Calculated properties

When AlB (R-3m) is calculated with r2SCAN, the average volume per atom is 11 Å^3/atom.

We ran r2SCAN+U on Ca2NbMoO6 (#14) and found that its average volume per atom is 12 Å^3/atom.

We ran r2SCAN+rVV10 on PtSn3Se4S4 (P-3m1) and found that its average volume per atom is 24 Å^3/atom.

When MgTiN2 (#141) is calculated with r2SCAN, the average volume per atom is 10 Å^3/atom.

When TmZr2 (#191) is calculated with r2SCAN, the average volume per atom is 25 Å^3/atom.

When Te2Se4 (#2) is calculated with r2SCAN+rVV10, the average volume per atom is 29 Å^3/atom.

We ran HSEsol on LaMg3Sb3 (#194) and found that its average volume per atom is 30 Å^3/atom.

When TiOs3B8 (#194) is calculated with r2SCAN, the average volume per atom is 9 Å^3/atom.

We ran HSE06+D3 on tin(II) fluoroborate (#87) and found that its average volume per atom is 16 Å^3/atom.

We ran r2SCAN+rVV10 on Ba4Bi3TeO12 (#148) and found that its average volume per atom is 16 Å^3/atom.

We ran r2SCAN+rVV10 on Sr2HfNbO6 (#14) and found that its average volume per atom is 13 Å^3/atom.

We ran PBEsol on LiSrO (#129) and found that its average volume per atom is 18 Å^3/atom.

We ran r2SCAN on Hf2B2C (#194) and found that its average volume per atom is 11 Å^3/atom.

We ran r2SCAN on MgNb2N3 (#194) and found that its average volume per atom is 10 Å^3/atom.

When Ag12Al17 (#217) is calculated with r2SCAN, the average volume per atom is 17 Å^3/atom.

When Y2AlTeSeBr3Cl2 (#15) is calculated with r2SCAN, the average volume per atom is 34 Å^3/atom.

When TiNb2 (#164) (non-spin-polarized) is calculated with r2SCAN+rVV10, the average volume per atom is 18 Å^3/atom.

Measurements on BaTeO3 (P21/m) find a volume of 18.76 Å³/atom (diffraction). We ran r2SCAN on BaTeO3 (R3c) and found that its average volume per atom is 18 Å^3/atom.

We ran r2SCAN on Sc6Sb2SeBr6 (#162) and found that its average volume per atom is 27 Å^3/atom.

We ran r2SCAN on Mg4Pt3H5 (#107) and found that its average volume per atom is 11 Å^3/atom.

We ran r2SCAN on Li2PtGe2 (#141) and found that its average volume per atom is 16 Å^3/atom.

When Li4LaTe4 (P-3m1) is calculated with r2SCAN+D4, the average volume per atom is 27 Å^3/atom.

We ran r2SCAN on Cu2SCl (#164) and found that its average volume per atom is 19 Å^3/atom.

We ran r2SCAN on Ni4InO8 (#166) and found that its average volume per atom is 11 Å^3/atom.

In the lab, Cu2ZnGeSe4 (I-42m) shows a volume of 21.73 Å³/atom (diffraction). We ran r2SCAN on kesterite CZGeSe and found that its average volume per atom is 22 Å^3/atom.

We ran r2SCAN on NbS4 (#124) and found that its average volume per atom is 19 Å^3/atom.

In the lab, Cu8GeS6 (Pmn21) shows a volume of 16.14 Å³/atom (diffraction). We ran r2SCAN on Cu8GeS6 (#31) and found that its average volume per atom is 16 Å^3/atom.

When Sb4BO6(BO3) (P21) is calculated with HSE06, the average volume per atom is 23 Å^3/atom.

We ran r2SCAN+U on CuBe4O5 (#131) and found that its average volume per atom is 8 Å^3/atom.

Experimentally, BaThO3 (Pm-3m) has a volume of 17.98 Å³/atom (diffraction). When barium thorium oxide (#62) is calculated with r2SCAN, the average volume per atom is 18 Å^3/atom.

We ran r2SCAN on V2MoN3 (#189) and found that its average volume per atom is 9 Å^3/atom.

When Zn3P4S (#33) is calculated with r2SCANh, the average volume per atom is 20 Å^3/atom.